Calculations on CeCoSi (P4/nmm, no. 129) (uniaxial strain ε = +1.5% along [001]) with CHGNet 0.3.0 (machine-learned potential) yield a V/N of 18.2 Å3/atom.
With optPBE-vdW, we obtain for Rh4Ni3 (Cm) (at 7.5 GPa) a total magnetic moment per atom of 0.30 Bohr magnetons per atom.
With vdW-DF3-opt1, we obtain for ordered GeSe$_{0.5}$Te$_{0.5}$ (Pmn2$_1$, no. 31) (remark: doubtful: it includes the strain energy of another functional's geometry) a formation energy of -0.11 eV atom⁻¹.
Calculations on HgMnTe$_2$ (P3m1, no. 156) with PBEsol (remark: not the ground state) yield a formation energy of -0.01 eV atom⁻¹.
Calculations on Ca$_3$Ag$_2$Ga (P4/mmm, no. 123) (+2% (100) biaxial strain) with HSE06 yield a V/N of 26.5 Å3/atom.
Calculations on Ti$_2$CSb (P6$_3$/mmc, no. 194) with r2SCAN yield an incompressibility of 145 GPa.
Calculations on NbRuN (P4/nmm, no. 129) with HSE06 yield a minimum optical phonon frequency ω$_{min}$ at the Γ point (imaginary modes negative) of 93.19 cm-1.
Calculations on MgNiGa (I4mm) with PBEsol yield a formation energy of -0.29 eV atom⁻¹.
Calculations on Zr$_2$N$_2$Te (Immm, no. 71) with PET-OMat-S (machine-learned potential) yield a modulus of rigidity (Hill average) of 46.05 GPa, a Hill-averaged Young's modulus of 120.4 GPa, a Poisson's ratio (Voigt–Reuss–Hill average) of 0.307, a longitudinal sound velocity v$_l$ (polycrystalline) of 5.406 km/s, a transverse sound velocity v$_t$ of the polycrystalline aggregate of 2.850 km/s and a θ$_D$ from elastic constants of 350.7 K.
Calculations on YWF$_6$ (Fm$\bar{3}$m, no. 225) (-0.5% (001) biaxial strain) with r2SCAN yield an electronic density of states near the Fermi level (within about 0.2 eV) of 1.698 states/eV per atom, a strain energy of 0.951 meV per atom and a mean biaxial stress (tension positive) of -1.302 GPa.
Calculations on MnTe2 (Cmce) with LDA yield an electronic density of states near the Fermi level (within about 0.2 eV) of 0.696 states/eV per atom, a spin polarisation near the Fermi level of -45.01 % and a max. atomic spin moment m$_s$ of 2.282 Bohr magnetons. When MnTe2 (Pa-3) is measured, the ordered moment is 4.28 μB (for Mn, at 4 K).
With PBEsol, we obtain for Cu$_2$MgI$_4$ (Cmmm, no. 65) a calculated density of 5.892 g/cc, a mean nearest-neighbour (NN) spacing of 2.850 Å, a lattice constant a of 8.070 Å, a b-axis length of 11.38 Å, a lattice parameter c of 4.045 Å and a Cu-site bond length averaged over the 6 nearest neighbours of 2.853 Å.
Calculations on Rh$_4$AuCd$_3$ (P4/mmm, no. 123) with PBEsol yield an electronic density of states near the Fermi level (within about 0.2 eV) of 1.284 states/eV per atom.
With PBEsol, we obtain for Nb$_3$Ni$_4$ (I4/mmm, no. 139) (-0.75% (110) biaxial strain) an electronic density of states near the Fermi level (within about 0.2 eV) of 0.701 states/eV per atom, a strain energy of 2.136 meV per atom and a mean biaxial stress (tension positive) of -2.928 GPa.
Calculations on NbAlHfN3 (P-3m1, no. 164) (P-3m1 atomic arrangement with 33% mixed pairs) with r2SCAN yield an electronic density of states near the Fermi level (within about 0.4 eV) of 0.246 states/eV per atom and a relative energy vs. P3m1 ordering of 18.03 meV per atom.
With PBEsol+D3(BJ), we obtain for K$_2$S$_3$ (Cmc2$_1$, no. 36) (uniaxial strain ε = +1.6% along [100]) a theoretical VBM–CBM gap of 1.20 eV.
Calculations on ErTlS$_2$ (R$\bar{3}$m, no. 166) with HSE06 yield a V/N of 25.9 Å3/atom. Experiment gives it a volume of 25.41 Å³/atom (diffraction).
Calculations on Sc$_2$Mn$_3$Fe (P6$_3$/mmc, no. 194) with HSE06 yield an electronic density of states near the Fermi level (within about 0.4 eV) of 0.706 states/eV per atom, a spin polarisation near the Fermi level of -38.55 % and a max. atomic spin moment m$_s$ of 4.128 Bohr magnetons.
Calculations on W$_3$VS$_7$Te (P3m1, no. 156) (ferromagnetically ordered) with PBEsol yield an electronic density of states near the Fermi level (within about 0.4 eV) of 0.203 states/eV per atom, a spin polarisation near the Fermi level of -23.43 % and a max. atomic spin moment m$_s$ of 0.616 Bohr magnetons.
With PET-OMat-S (machine-learned potential), we obtain for MgPt4Ni2Pd2 (Imm2) a V/N of 14.5 Å3/atom.
With SCAN, we obtain for Ni$_3$Ga (I4/mmm, no. 139) an electronic density of states near the Fermi level (within about 0.2 eV) of 1.311 states/eV per atom and a mean Fermi velocity ⟨v$_F$⟩ of 1.822 10⁵ m/s.
With PBEsol, we obtain for PdPt$_6$Au$_2$In$_3$ (P3m1, no. 156) a formation energy of -0.20 eV atom⁻¹.
Calculations on ordered Cd$_{0.5}$Zn$_{0.5}$Se$_{0.5}$Te$_{0.5}$ (Cc, no. 9) with r2SCAN yield a V/N of 28.5 Å3/atom.
Calculations on ordered Sn$_{0.5}$Ge$_{0.5}$O$_2$ (Cmmm, no. 65) (+2.4% (100) biaxial strain) with CHGNet 0.3.0+D3(BJ) (machine-learned potential) yield a V/N of 11.3 Å3/atom.
Calculations on TeSe2 (P41212) with r2SCAN+D3(BJ) yield a V/N of 30.4 Å3/atom.
With MS-B86bl, we obtain for KAt (F-43m) a V/N of 74.4 Å3/atom.
With r2SCAN+rVV10, we obtain for FeSi (Pm$\bar{3}$m, no. 221) (+0.5% (111) biaxial strain) a strain energy of 0.652 meV per atom and a mean biaxial stress (tension positive) of 2.069 GPa.
Calculations on MoRu$_3$ (Pmm2, no. 25) (under uniaxial strain of +2% in the [010] direction, other dimensions fixed) with BLYP yield an electronic density of states near the Fermi level (within about 0.2 eV) of 0.961 states/eV per atom and a mean Fermi velocity ⟨v$_F$⟩ of 4.526 10⁵ m/s.
With MACE-MPA-0 (machine-learned potential), we obtain for BaRhSeO$_6$ (P312, no. 149) (remark: without LO-TO splitting) a highest optical phonon frequency at Γ of 607 cm-1.
With vdW-DF-C09, we obtain for ordered SnSTe$_{0.5}$Se$_{0.5}$ (Pmc2$_1$, no. 26) an electronic density of states near the Fermi level (within about 0.4 eV) of 0.167 states/eV per atom.
Calculations on Zr12Al5TlN6 (P-62m, no. 189) with PET-OMat-S (machine-learned potential) yield a V/N of 16.8 Å3/atom.
With PBEsol, we obtain for rhombohedral V$_2$O$_3$ (remark: doubtful: two programs disagree under PBEsol) a reflectance (589 nm) of 51.15 %, a refractive index at a wavelength of 589 nm of 2.228, a k (589 nm) of 2.797 and a k (193 nm) of 1.096.